Computed values

## LuPt$_2$Si$_2$ [I4/mmm, No. 139]
OFR2 results
electronic density of states near the Fermi level (within about 0.2 eV): 0.565 states/eV per atom

## H$_4$GeNCl$_3$ [R3, No. 146], at 1 GPa
HSE06+D3 results
remark: without LO-TO splitting
highest phonon wavenumber at q = 0 (without LO–TO splitting): 3450 cm⁻¹

## CdI2-type vanadium(II) iodide, +3% uniaxial deformation along [1$\bar{1}$00]
r²SCAN+rVV10 results
net magnetic moment μ: 1.00 μ_B/atom

## SiSe2 [I-42d]
WC results
calculated E$_g$^dir: 2.294 eV

## Na$_2$BeGeSe$_3$S [P1, No. 1]
DFT-PBEsol results
static k value: 10.5

## MgCd$_4$S$_2$Se$_3$ [R3m, No. 160], -1.5% uniaxial deformation along [0001]
DFT (r2SCAN) results
static k value: 8.9

## Ca$_2$La$_4$CoNi$_3$ [Cm, No. 8], +1% isotropic strain within the (001) plane
DFT (r2SCAN) results
V/N: 26.8 Å³/atom

## AlBN$_2$ [R3m, No. 160], at 5 GPa
DFT (r2SCAN) results
ΔV/V$_0$: -1.820 %

## Sr$_2$Ga$_2$Al$_2$TeS$_7$ [Cm, No. 8], -2.4% uniaxial deformation along [100]
DFT (r2SCAN) results
calculated E$_g$^dir: 3.176 eV

## LaIrAl$_5$ [P4/mmm, No. 123]
DFT (LDA) results
V/N: 18.7 Å³/atom

## W$_2$SO$_5$ [P4mm, No. 99], +1.5% isotropic strain within the (110) plane
DFT-PBEsol results
remark: doubtful: it relaxed to a cell whose proportions differ from the given one's by over 8%
V/N: 18.3 Å³/atom

## Ni2CuZn [C2/m]
DFT-PBEsol results
electronic density of states near the Fermi level (within about 0.2 eV): 0.720 states/eV per atom
⟨v$_F$⟩: 4.004 10⁵ m/s
G$_{Hill}$: 70.60 GPa
polycrystalline Young's modulus (Hill): 188.0 GPa
maximum site-projected spin moment: 0.044 μB
Voigt-Reuss-Hill Poisson ratio ν$_{VRH}$: 0.332

## ZrIr$_2$Li [P4/mmm, No. 123]
vdW-DF2 results
electronic density of states near the Fermi level (within about 0.2 eV): 0.638 states/eV per atom

## YAuSi [P6$_3$mc, No. 186]
DFT-PBEsol results
mass density: 8.714 g/cm^3
⟨d$_{NN}$⟩: 2.653 angstrom
lattice parameter a: 4.256 angstrom
cell length c: 7.628 angstrom
average of the 12 shortest interatomic distances from the Y site: 3.112 angstrom
expt.: a = 4.288 Å (single crystal, single-crystal diffractometry)

## rock-salt SrO [Fm-3m]
DFT (r2SCAN) results
remark: doubtful
average lattice thermal conductivity at 300 K: 13.88 W/(m K)
direction-averaged lattice contribution to the thermal conductivity at 300 K with every element isotopically pure: 13.93 W/(m K)
expt.: thermal conductivity 12 W/(m K) (300 K)

## BiAlTe$_3$ [P2$_1$/m, No. 11]
DFT-PBEsol results
remark: doubtful
effective mass of electrons: 0.46 m₀

## MgPbHg$_2$S$_4$ [I$\bar{4}$2m, No. 121]
HISS results
remark: without LO-TO splitting
highest phonon wavenumber at q = 0 (without LO–TO splitting): 330 cm⁻¹

## HgZnSSe [P3m1, No. 156], +3% isotropic strain within the (0001) plane
optPBE-vdW results
V/N: 26.5 Å³/atom

## Hf$_6$C$_2$O [P$\bar{3}$1m, No. 162]
rev-vdW-DF2 results
electronic density of states near the Fermi level (within about 0.4 eV): 0.730 states/eV per atom

## BeZn2SeTeS [Cm]
DFT (LDA) results
effective mass of electrons: 0.14 m₀

## Y$_3$InO [Pm$\bar{3}$m, No. 221]
MACE-MPA-0 (machine-learned potential) results
K$_0$: 71 GPa

## LiNbIrIn [F$\bar{4}$3m, No. 216]
PBEsol+DMFT results
largest long-lived d-shell local moment in the paramagnetic state: 0.000 μB
largest equal-time local magnetic moment of any d shell: 1.732 μB

## ZrAgGa$_2$ [P4/mmm, No. 123], at 1.5 GPa
DFT (r2SCAN) results
remark: without LO-TO splitting
highest phonon wavenumber at q = 0 (without LO–TO splitting): 227 cm⁻¹

## Bi2PbCd [I-42d]
hybrid DFT (HSE06) results
V/N: 39.7 Å³/atom